Computed values

According to HSE06 hybrid DFT, the (100) tetragonal K₅HBr₄ surface [I4/mmm, tetragonal] (slab thickness = 9.2 Å) has a calculated Eg (direct) of 4.025 eV.
According to GGA-PBEsol, tetragonal Mg₂GeSe₄ [I-42m, tetragonal] has a calculated Eg (direct) of 2.093 eV. Experiment gives Mg2GeSe4 (orthorhombic, Pnma) a band gap of 2.02 eV (single crystal).
According to r2SCAN meta-GGA, trigonal AlCaSiH [P3m1, trigonal] has a calculated Eg (direct) of 1.451 eV.
At the HSEsol level, orthorhombic MoSSe [Pmma, orthorhombic] shows a calculated Eg (direct) of 1.809 eV.
According to r2SCAN meta-GGA, the (010) monoclinic LaSeO₃F surface [P2₁/m, monoclinic] (slab thickness = 11.1 Å) (remark: doubtful: the cells may differ in a second way, such as a distortion that only some of them made, so their differences needn't come from the stated change) has a calculated Eg (direct) of 4.391 eV.
At the DFT-LDA level, the (010) orthorhombic Pb₃SeTe₂ surface [Pmmn, orthorhombic] (slab thickness = 6.4 Å) shows a calculated Eg (direct) of 1.114 eV.
According to GW (G0W0 from r2SCAN), the (001) surface of NaHF2 [Pnnm] (5.2 Å film) (remark: doubtful) has a calculated Eg (direct) of 11.64 eV.
According to r2SCAN+SOC, monoclinic Zn₃CdS₃Se [Cm, monoclinic] has a calculated Eg (direct) of 2.006 eV.
At the HSE06 hybrid DFT level, the (11-20) rhombohedral SrLi₄As₂ surface [R-3m, rhombohedral] (slab thickness = 8.7 Å) shows a calculated Eg (direct) of 1.698 eV.
According to GW (G0W0 from r2SCAN), the (100) tetragonal TiCdNa₂O₄ surface [I-4, tetragonal] (slab thickness = 7.6 Å) has a calculated Eg (direct) of 4.682 eV.
According to GGA-PBEsol, the (111) surface of Cs2PoI6 [Fm-3m] (13.5 Å film) has a calculated Eg (direct) of 1.527 eV.
According to HSE06 hybrid DFT, the (010) orthorhombic BiPbFr surface [Imm2, orthorhombic] (slab thickness = 10.8 Å) has a calculated Eg (direct) of 0.927 eV.
At the HSE06 hybrid DFT level, Cd2ZnSe3 [Imm2] shows a calculated Eg (direct) of 1.651 eV. Measurements on Cd2ZnSe3 (alloy, P63mc) find a band gap of 1.99 eV (295 K, photoluminescence).
At the HISS level, the (100) tetragonal ZnBeGe₂As₄ surface [I-4, tetragonal] (slab thickness = 13.8 Å) shows a calculated Eg (direct) of 1.690 eV.
According to DFT-LDA, rhombohedral InLiSe₂ [R-3m, rhombohedral] has a calculated Eg (direct) of 0.936 eV. When InLiSe2 (Pna21) is measured, the band gap is 2.83 eV (298 K).
At the DFT-LDA level, the (110) tetragonal AgBO₂ surface [I-42d, tetragonal] (slab thickness = 11.5 Å) shows a calculated Eg (direct) of 1.333 eV.
According to HSEsol, the (100) orthorhombic Sc₂S₃ surface [Fddd, orthorhombic] (slab thickness = 3.7 Å) has a calculated Eg (direct) of 2.872 eV. As measured, bulk Sc2S3 (Fddd) has a band gap of 2.8 eV.
According to HSE06 hybrid DFT, CdZn4SeTe4 [Imm2] has a calculated Eg (direct) of 1.902 eV.
At the SCAN level, the (11-20) hexagonal PbMgSSe surface [P-6m2, hexagonal] (slab thickness = 6.0 Å) shows a calculated Eg (direct) of 0.777 eV.
According to BEEF-vdW, the (101) surface of Zn2SiO4 [I-42m] (12.1 Å film) has a calculated Eg (direct) of 2.843 eV. Measurements on bulk Zn2SiO4 (willemite, R-3) find a band gap of 5.4 eV.
According to HSE06 hybrid DFT, rhombohedral ordered Rb₀.₈K₀.₂H [R-3m, rhombohedral] has a calculated Eg (direct) of 3.980 eV.
According to r2SCAN+D3(BJ)-ATM, a sheet of ScAgP2Se6 [P-31c] (4 layers) has a calculated Eg (direct) of 1.859 eV.
According to r2SCAN-L, rhombohedral SrBaSeTe [R3m, rhombohedral] has a calculated Eg (direct) of 2.464 eV.
According to HSE06 hybrid DFT, the (100) tetragonal Ag₃AsS₄ surface [I-42m, tetragonal] (slab thickness = 14.1 Å) has a calculated Eg (direct) of 2.050 eV.
At the HSE06 hybrid DFT level, hexagonal NiBaO₃ [P6₃mc, hexagonal] shows a calculated Eg (direct) of 3.211 eV.
According to HSE12, the (010) surface of InAl4As3Sb2 [Cm] (8.4 Å film) has a calculated Eg (direct) of 2.050 eV.
At the HSE06 hybrid DFT level, the (100) tetragonal Ag₂NaCl₃ surface [I4/mmm, tetragonal] (slab thickness = 7.8 Å) shows a calculated Eg (direct) of 3.180 eV.
According to HSE06 hybrid DFT, the (11-20) surface of K6AsBi [P-6m2] (8.9 Å film) (remark: doubtful: the gap is so narrow that the bands may be crossed or inverted) has a calculated Eg (direct) of 0.110 eV.
According to HSE06 hybrid DFT, the (110) tetragonal HfZnN₂ surface [I-42d, tetragonal] (slab thickness = 5.0 Å) has a calculated Eg (direct) of 2.221 eV.
At the HSE06 hybrid DFT level, the (10-10) surface of HgPo [P3121] (13.3 Å film) shows a calculated Eg (direct) of 0.617 eV.
According to vdW-DF2, the (010) monoclinic NbScO₄ surface [C2/c, monoclinic] (slab thickness = 10.5 Å) (remark: doubtful: the cells may differ in a second way, such as a distortion that only some of them made, so their differences needn't come from the stated change) has a calculated Eg (direct) of 3.392 eV. In experiments on bulk NbScO4 (monoclinic wolframite-type, P2/c), the band gap is 4.8 eV (powder, UV-vis diffuse reflectance).
At the HSE06 hybrid DFT level, the (010) surface of In3Ga2AsSb4 [Cm] (8.9 Å film) shows a calculated Eg (direct) of 1.285 eV.